Calculations on LaCeO₂Te (I4mm) with PBE+U yield a highest spin moment of any atom of 0.975 Bohr magnetons.
Calculations on the (110) surface of NiAl4 (I4/m) (13.0 Å film) with DFT-PBEsol yield a mean NN distance of 2.492 Å, a vertical distance between the film's topmost and bottommost nuclei of 11.96 Å and a minimum interatomic distance of 2.419 Å.
With PBE+D3(BJ), we obtain for a 2D slab of rhombohedral tungsten(IV) sulfide (4-layer stack) a cleavage energy E_cl of 0.6 J/m2.
With r2SCAN+rVV10, we obtain for millerite (nickel sulphide) a near-Fermi-level density of states (DOS, window half-width ≈ 0.4 eV) of 0.502 states/eV per atom.
With DFT-r2SCAN, we obtain for a neutral B interstitial in WMoN2 (P3m1) (32-atom cell) a near-Fermi-level density of states (DOS, window half-width ≈ 0.4 eV) of 0.378 states/eV per atom.
With DFT-PBE, we obtain for Cs₃RbPt₂Cl₁₂ (cesium rubidium platinum chloride) (P4̄m2) a static ε_r of 7.
Calculations on a Ga_Sn center in TaSnSe₄ (tantalum tin selenide) (P2/m) (substitution level 1/4) with PBE+D3(BJ) yield a unit-cell parameter a of 5.925 Å, a b of 3.603 Å, a unit-cell edge length c of 6.688 Å, a doped-site bond distance d_avg, averaged over the 6 nearest neighbours of 2.638 Å and a volume change per atom of -1.527 %.
Calculations on Ga4AlSb5 (R3m) with DFT-PBE yield an E_f of -0.2 eV per atom.
With DFT (LDA), we obtain for NiAs-type molybdenum mononitride(101̄0) (10.0-Å-thick slab) a surface energy of 1.8 J/m2.
With revPBE, we obtain for a sheet of CoCl2 (P-3m1) (3 layers) a net spin moment of 1.0 Bohr magnetons per atom.
With optB88-vdW, we obtain for Ga₂AlN₃ (gallium aluminum nitride) (Imm2) a calculated widest band gap in the vicinity of the Fermi level of 2.543 eV and a calculated E_gap (HOMO-LUMO) of 2.543 eV. In the lab, Ga2AlN3 (alloy, P63mc) shows a band gap of 4.09 eV (film, photoluminescence peak).
Calculations on Co₂SbAsSe₂ (P2₁) with DFT-PBEsol yield a softest optical mode frequency at q = 0 (negative if unstable) of 110.8 cm⁻¹.
With PET-OMAD-S (machine-learned potential), we obtain for WGeSi (C2/m) an E_f of -0.2 eV per atom.
Calculations on ordered W₀.₅Mo₀.₅Si₂ (P2₁/m) with DFT-r2SCAN yield a near-Fermi-level density of states (DOS, window half-width ≈ 0.4 eV) of 0.101 states/eV per atom.
Calculations on beta-tritin tetranitride(0001) (P6₃/m) (3.5-Å-thick slab) with DFT-r2SCAN yield an electron affinity (EA) of 4.7 eV.
Calculations on a V_Hf× center (next to 3 Hf, 12 Mo and 1 Zr) in ordered Hf₀.₇₅Zr₀.₂₅Mo₂ (R3m) (36-atom supercell, referenced to the pure elements) with DFT-r2SCAN (remark: doubtful: it includes the strain energy of another functional's geometry) yield a formation energy E_f of 5.7 eV.
With DFT-PBE, we obtain for a Zn_Al× center in Ni₃Zn₂Al intermetallic (P4/mmm) (24-site supercell) a near-Fermi-level density of states (DOS, window half-width ≈ 0.4 eV) of 0.458 states/eV per atom.
With DFT-PBEsol, we obtain for the (100) surface of MgZn4SeTe4 (Imm2) (8.7 Å film) an electron affinity (EA) of 3.5 eV.
With MACE-MPA-0 (machine-learned potential), we obtain for a P_As center (site 4 of 6) in In₅AlAs₆ (indium aluminum arsenide) (P1) (substitution level 1/12) a substitution energy of 0.0 eV.
With DFT-PBE, we obtain for a (112̄0)-oriented surface of carborundum (SiC) (P6̄m2) (7.7-Å-thick slab) an E_vac − E_VBM of 5.2 eV. In experiments on SiC (cubic, F-43m), the ionisation energy is 7 eV (photoemission threshold).
With DFT-r2SCAN, we obtain for the (100) surface of rammelsbergite (NiAs2) (Pnnm) (9.3 Å film) a near-Fermi-level density of states (DOS, window half-width ≈ 0.2 eV) of 0.286 states/eV per atom.
With SevenNet-l3i5 (machine-learned potential), we obtain for ordered Si₀.₅Sn₀.₅(010) (Amm2) (H-capped slab of thickness 16.9 Å) an E_surf with the bulk solid and H₂ molecules as reference states of 0.651 J/m2.
Calculations on a V_In× center (next to 8 In and 4 La) in LiLaIn₆ intermetallic (P4/mmm) (32-atom supercell, referenced to the pure elements) with DFT-PBE (remark: doubtful: it includes the strain energy of another functional's geometry) yield a formation energy E_f of 0.5 eV.
Calculations on bismuth oxyselenide (Bi₂O₂Se) (I4/mmm) with DFT (LDA) yield an E_f of -1.2 eV per atom. Experimentally, it has a formation enthalpy of -438 kJ/mol, or -0.907 eV per atom (give or take 0.035, at 298 K, from decomposition pressures).